DFT results

crystal  space group  system  method  remark  result  observed
Ba$_4$Ta$_2$O$_9$  P6$_3$/m  Mn$_{Ta}$ defect, 1 in every 4 substituted  DFT (r2SCAN)  -  a 6.030 Å; c lattice constant 16.43 Å; average distance from the impurity site to the 3 nearest atoms 1.743 Å; relative change in volume per atom -2.731 %  -
In2Ga3P4As  Cm  neutral P vacancy (next to 2 Ga and 2 In), 30-atom cell  DFT (r2SCAN)  -  avg. 1NN radial relaxation around the defect (+ outward, − inward) -0.182 Å; largest displacement magnitude among host-lattice atoms 0.527 Å  -
InAl$_2$C  P6$_3$/mmc  -  hybrid DFT (HSE06)  -  density of states within about 0.2 eV of the Fermi energy 0.116 states/eV per atom  -
Rh$_2$CuAl$_8$  C2/m  Ge$_{Al}$ defect (13-fold site), 1 in every 24 substituted  r2SCAN+SOC  -  energy of substitution 0.57 eV  -
ordered Hf$_{0.5}$Zr$_{0.25}$Ti$_{0.25}$S$_2$  P3m1  v$_{S}^{0}$ defect (site 6 of 8), calculated in a cell of 36 atoms  r2SCAN+D3(BJ)  -  net spin magnetic moment per cell 1.981 μ_B; maximum spin magnetic moment on a single atom 0.527 μ_B  -
Fe6Ga2B  P31m  neutral Fe vacancy (9-fold site), 27-atom cell, from the pure elements  DFT (r2SCAN)  -  E$_{form}$ 1.27 eV  -
Ni$_7$Cu$_2$(10$\bar{1}$0) slab  P$\bar{6}$2m  thickness t = 5.9 Å  DFT-PBEsol  -  surface energy 2.08 J/m2  -
TiNbGaC  P$\bar{6}$m2  -  hybrid DFT (HSE06)  -  bulk elastic modulus 180 GPa  -
YC$_3$O$_6$H$_3$  R3m  N$_{O}$ defect (2-fold site), 1 in every 12 substituted  hybrid DFT (HSE06)  -  energy of substitution 4.30 eV  -
Al$_3$Ga$_3$NP$_3$As$_2$  Pm  -  PET-MAD-S 1.6 (machine-learned potential)  -  G$_{Hill}$ 50.99 GPa; Hill-averaged Young's modulus 127.1 GPa; max. Γ phonon freq. (computed cell) 541.9 cm^-1; Ga$_6$NP$_3$As$_2$–Al$_6$NP$_3$As$_2$ mixing energy (Pm endmembers as reference) 12.67 meV per atom; Hill-averaged Poisson ratio 0.247; calculated Vickers hardness (empirical relation) 7.700 GPa  -
Mg$_2$HgSe$_3$(010) slab  Cc  thickness t = 6.4 Å  DFT (r2SCAN)  -  EA 3.85 eV  -
Mg2BrI3  Pm  neutral I vacancy (site 3 of 3), 24-atom cell  HSE12  -  calculated largest gap near E$_F$ 2.588 eV; calculated electronic gap between occupied and empty levels 1.319 eV; net spin magnetic moment per cell 1 μ_B; maximum spin magnetic moment on a single atom 0.041 μ_B  -
NiSe  R$\bar{3}$m  -  rVV10  -  density of states within about 0.2 eV of the Fermi energy 0.823 states/eV per atom; mean carrier speed at the Fermi energy 3.802 10⁵ m/s  -
KRhSe2  R-3m  -  DFT (r2SCAN)  -  calculated largest gap near E$_F$ 1.032 eV; calculated electronic gap between occupied and empty levels 1.032 eV  -
Li2PtF6  P42/mnm  -  optB86b-vdW  doubtful: it includes the strain energy of another functional's geometry  formation energy -2.24 eV atom⁻¹  -
Tl2HfBr2I4  C2/m  -  hybrid DFT (HSE06)  -  shortest interatomic contact 2.572 Å  -
Zr$_2$PdAl$_3$  R$\bar{3}$m  Ti$_{Zr}$ defect, 1 in every 8 substituted  optB88-vdW  doubtful: it includes the strain energy of another functional's geometry  energy of substitution 0.48 eV  -
DyOCl  P4/nmm  -  DFT-PBEsol  -  calculated bandgap energy 0.00 eV  optical gap = 5.72 eV (tetragonal PbFCl-type, powder, diffuse reflectance spectroscopy)
Nb2WMoSe8  P1  -  optB88-vdW  -  density of states within about 0.4 eV of the Fermi energy 0.541 states/eV per atom  -
Ni7Ge2Si  I4/mmm  -  DFT (r2SCAN)  -  density of states within about 0.2 eV of the Fermi energy 0.438 states/eV per atom  -
InGaAlSb$_3$  P3m1  -  hybrid DFT (HSE06)  -  formation energy -0.23 eV atom⁻¹  -
IrCuB  Fdd2  -  DFT (r2SCAN)  -  density of states within about 0.4 eV of the Fermi energy 0.214 states/eV per atom  -
SrPbCa$_2$Zn$_2$S$_6$  Amm2  -  DFT-PBEsol  -  strong-absorption edge at α = 10 × 10⁴ cm⁻¹ 3.068 eV; reflectivity R(λ = 589 nm) 24.72 %; 589 nm refractive index 2.977; optical constant k at λ = 589 nm 0.001; 193 nm refractive index 1.714; optical constant k at λ = 193 nm 1.718  -
Ca$_3$La$_2$(11$\bar{2}$0) slab  R$\bar{3}$m  thickness t = 3.7 Å  DFT-PBEsol  -  density of states within about 0.2 eV of the Fermi energy 1.830 states/eV per atom  -